DFT results

formula & symmetry & system & functional & volume per atom [Å3/atom] & measured \\
\hline
Ga$_6$N$_5$P & Cm & +4.5% isotropic strain within the (001) plane & PBEsol & 13.3 & - \\
ordered Mg$_{0.4}$Cd$_{0.6}$O & Imm2 & - & MACE-MPA-0 (machine-learned potential) & 14.9 & - \\
K$_{2}$PbSnIBr$_{5}$ & Pmmm & - & PBEsol & 40.3 & - \\
SnNiAg$_2$ & Fm$\bar{3}$m & external pressure of 12 GPa & PBEsol & 15.0 & - \\
calomel (dimercury dichloride) & - & +2% isotropic strain within the (100) plane & SevenNet-0+D3(BJ) (machine-learned potential) & 27.9 & unstrained HgCl (I4/mmm): volume 27.35 Å³/atom (diffraction) \\
WSnO$_5$ & Pm & external pressure of 20 GPa & PET-OMat-S (machine-learned potential) & 12.2 & - \\
Pb2TeSeO6 & Pm & -3% uniaxial strain along [010] & PBEsol & 16.0 & - \\
WNbS$_4$ & Cm & -1% isotropic strain within the (100) plane & r2SCAN+D3(BJ) & 18.2 & - \\
ZrW2Mo & P2/m & at 20 GPa & MACE-MPA-0 (machine-learned potential) & 16.1 & - \\
ordered GaAs$_{0.25}$P$_{0.75}$ & P$\bar{4}$3m & [110] axis strained uniaxially by +1.2% & PBE & 21.7 & - \\
Sn2CGe & R3m & -1% biaxial strain in the (10-10) plane & SevenNet-0 (machine-learned potential) & 21.4 & - \\
W$_4$Nb & Fmmm & - & PBEsol & 16.0 & - \\